{"compound": "orthorhombic Sc₂S₂Se", "space_group": "Immm, no. 71", "system": "uniaxially strained by +2% along [001], zero transverse strain", "method": "LDA", "energy relative to the unstrained structure [meV per atom]": 1.898, "uniaxial tensile stress (negative in compression) [GPa]": 1.547}
{"compound": "rhombohedral ordered Ba₀.₅Sr₀.₅Se₀.₅Te₀.₅", "space_group": "R3m, no. 160", "method": "PBEsol", "formation enthalpy [eV/atom]": -1.9}
{"compound": "monoclinic ordered GaTe₀.₂₅Se₀.₂₅S₀.₅", "space_group": "Cm, no. 8", "method": "HSE06+D3", "crystal density [g/cm³]": 4.493, "mean nearest-neighbour distance [Å]": 2.395, "a [Å]": 16.70, "unit-cell parameter b [Å]": 3.770, "length of lattice vector c [Å]": 6.487, "cell angle beta (conventional cell) [deg]": 95.82}
{"compound": "cubic Sc₄As₃Se", "space_group": "Pm-3m, no. 221", "method": "LDA", "formation enthalpy [eV/atom]": -1.6}
{"compound": "monoclinic ordered Zn₂PbSe₂Te₀.₅S₀.₅", "space_group": "Cm, no. 8", "method": "r2SCANh", "computed energy gap [eV]": 2.1}
{"compound": "Sc2TiB6", "space_group": "P6/mmm", "method": "HSE06", "electronic DOS in a window of about ±0.2 eV centered on the Fermi energy [states/eV per atom]": 0.215}
{"compound": "monoclinic ordered Sc₂As₀.₅Sb₀.₅Bi", "space_group": "P2/m, no. 10", "method": "PET-MAD-S 1.6 (machine-learned potential)", "bulk elastic modulus [GPa]": 64}
{"compound": "MnPd2Ga", "space_group": "Fm-3m", "method": "rSCAN", "remark": "doubtful: it includes the strain energy of another functional's geometry", "formation enthalpy [eV/atom]": -0.6, "experiment": "formation enthalpy -218 kJ/mol (L21)"}
{"compound": "PtAg5", "space_group": "P4/mmm", "method": "r2SCAN", "phonon-limited in-plane resistivity ρab at 300 K [uOhm cm]": 2.763, "phonon-induced electrical resistivity in the c direction at 300 K [uOhm cm]": 3.304, "λep": 0.154, "electron mean free path at 300 K [nm]": 37.00}
{"compound": "rhombohedral Ti₃S₃Se₂Te", "space_group": "R3, no. 146", "system": "+1.2% strain applied along the [0001] axis", "method": "HSE06+D3(BJ)", "V/N [Å^3/atom]": 20}
{"compound": "Ge2TiNbO6", "space_group": "R3", "method": "PBEsol+DMFT", "largest paramagnetic-state d-shell local moment at long times [Bohr magnetons]": 0.263, "maximum instantaneous local moment of a d shell [Bohr magnetons]": 1.426, "mass enhancement m*/m": 1.294}
{"compound": "trigonal B₄N₂PAs", "space_group": "P3m1, no. 156", "system": "at 12 gigapascals", "method": "HISS", "remark": "without LO-TO splitting", "highest Γ-point phonon frequency [cm⁻¹]": 1149}
{"compound": "tetragonal ordered Sn₀.₅Ge₀.₅O₂", "space_group": "I-4m2, no. 119", "system": "(001) plane strained biaxially by -1.6%", "method": "r2SCANh", "computed energy gap [eV]": 3.0}
{"compound": "rhombohedral ordered Cd₀.₄Zn₀.₆S₀.₂Se₀.₈", "space_group": "R3m, no. 160", "method": "PET-OMat-S+D3(BJ) (machine-learned potential)", "bulk elastic modulus [GPa]": 58}
{"compound": "trigonal ordered LiBa₀.₅Sr₀.₅Sb", "space_group": "P-3m1, no. 164", "method": "AM05", "bulk elastic modulus [GPa]": 33}
{"compound": "orthorhombic Ca₆PtAg", "space_group": "Amm2, no. 38", "method": "PET-OMat-S (machine-learned potential)", "formation enthalpy [eV/atom]": -0.4}
{"compound": "Cd3ZnSe4", "space_group": "I-42m", "method": "PBEsol", "remark": "without LO-TO splitting", "highest Γ-point phonon frequency [cm⁻¹]": 206}
{"compound": "CaCrOSe", "space_group": "Pmn21", "system": "on the lattice of CaCrOS", "method": "HISS", "remark": "doubtful", "computed energy gap [eV]": 2.0}
{"compound": "hexagonal ordered Mg₀.₇₅Zn₀.₂₅O", "space_group": "P-6m2, no. 187", "system": "at 6 gigapascals", "method": "PBEsol", "lowest zone-centre optic mode frequency (negative when imaginary) [cm⁻¹]": 151.5, "direction-averaged lattice contribution to the thermal conductivity at 300 K [W/(m K)]": 35.74, "lattice contribution to the thermal conductivity normal to the c axis at 300 K [W/(m K)]": 31.35, "lattice thermal conductivity parallel to c (300 K) [W/(m K)]": 44.52, "direction-averaged lattice contribution to the thermal conductivity at 300 K with every element isotopically pure [W/(m K)]": 37.39}
{"compound": "orthorhombic CH₃Cl", "space_group": "Cmc2₁, no. 36", "system": "at 6 gigapascals", "method": "PET-OMat-S+D3(BJ) (machine-learned potential)", "V/N [Å^3/atom]": 9}
{"compound": "orthorhombic Cd₅ZnS₄Se₂", "space_group": "Pmm2, no. 25", "method": "HSE06", "computed energy gap [eV]": 1.9}
{"compound": "cubic Ni₄TiGe₃", "space_group": "Im-3m, no. 229", "method": "r2SCAN", "V/N [Å^3/atom]": 13}
{"compound": "4H-SnS₂", "system": "at 2 gigapascals", "method": "r2SCAN+D3(BJ)", "lowest zone-centre optic mode frequency (negative when imaginary) [cm⁻¹]": 36.32, "direction-averaged lattice contribution to the thermal conductivity at 300 K [W/(m K)]": 12.34, "lattice contribution to the thermal conductivity normal to the c axis at 300 K [W/(m K)]": 16.48, "lattice thermal conductivity parallel to c (300 K) [W/(m K)]": 4.042, "direction-averaged lattice contribution to the thermal conductivity at 300 K with every element isotopically pure [W/(m K)]": 12.69, "experiment": "SnS2 (P-3m1): thermal conductivity 3.45 W/(m K) (nanostructure, 16 nm, in the basal plane, 295 K, microfabricated thermoelectric measurement platform)"}
{"compound": "monoclinic ordered MgSiP₀.₅Sb₀.₅As", "space_group": "C2, no. 5", "system": "(001) plane strained biaxially by -3%", "method": "r2SCAN", "a [Å]": 11.82, "unit-cell parameter b [Å]": 5.797, "length of lattice vector c [Å]": 6.134, "crystal density [g/cm³]": 3.623, "mean nearest-neighbour distance [Å]": 2.369, "distance from phosphorus to the closest atom in its first coordination shell [Å]": 2.236}